Calculated properties

Compound; Space group; Case; measured; Theory; Remark; Result
Ag1 H2 Li1; Pmn2₁, No. 31; -; -; r2SCAN meta-GGA; -; electron band mass 0.58 m_e
ordered W₀.₇₅Mo₀.₂₅Se₂; P6̄m2, No. 187; -; -; rVV10; -; atomic volume 21 Å³ per atom
Ge1 O6 Si2; C222, No. 21; +1% biaxial strain in the (100) plane; -; DFT (PBEsol); -; "length of lattice vector a 5.093 Å; unit cell dimension b 9.139 Å; c 5.725 Å; crystal density 2.801 g cm⁻³; average nearest-neighbor distance 1.633 Å; shortest bond length from O to its first coordination sphere 1.616 Å"
WN; P63mc; -; WN (P-6m2): volume = 10.23 Å³/atom (diffraction); DFT (PBEsol); -; atomic volume 12 Å³ per atom
Pb5S3Te2; R-3m; +1.6% biaxial strain in the (0001) plane, other dimensions held; -; DFT (PBE); doubtful; electron band mass 0.13 m_e
TiV3Co4Si4; Pm; -; -; DFT (PBE); -; density of states within about 0.4 eV of the Fermi energy 0.750 states/eV per atom
Al4 As1 Ga4 N7; Pm, No. 6; at 4.5 GPa; -; DFT (PBE); -; atomic volume 12 Å³ per atom
Al3 As2 Sb1; P3m1, No. 156; -0.75% uniaxial strain along [0001]; -; HSE06@PBE; -; theoretical band gap E_g 1.4 eV
Mo1 Ru1 Se2 Te2; P2/m, No. 10; -; -; MACE-MPA-0 (machine-learned potential); -; formation energy -0.2 eV per atom
Cr1 Mo1 N2; Cc, No. 9; -; -; DFT (PBE); doubtful; formation energy -0.4 eV per atom
Hf2Mo3C5; R-3m; +1% biaxial strain in the (0001) plane; -; DFT (PBEsol); -; "density of states within about 0.2 eV of the Fermi energy 0.481 states/eV per atom; elastic strain energy 3.913 meV/atom; average in-plane stress (tensile positive) 5.335 GPa"
cotunnite (PbCl₂); -; -; -; DFT (PBEsol); -; harmonic mean of the directional hole effective masses 1.641 m_e
Al1 Cu1 Se2; R3̄m, No. 166; -; Al1 Cu1 Se2 (I-42d): band gap = 2.72 eV (298 K, direct); HSEsol; -; theoretical band gap E_g 1.8 eV
B2 In1 N3; P6₃/mmc, No. 194; -; -; optB88-vdW; -; density of states within about 0.4 eV of the Fermi energy 0.103 states/eV per atom
BaPbV2Se6; P-6m2; at 2 GPa; -; PET-OMat-S (machine-learned potential); -; atomic volume 24 Å³ per atom
beta-Ge₃N₄; -; started as P63; -; r2SCAN meta-GGA; doubtful: it includes the strain energy of another functional's geometry; relative energy vs. the P63/m polymorph -0.03 meV/atom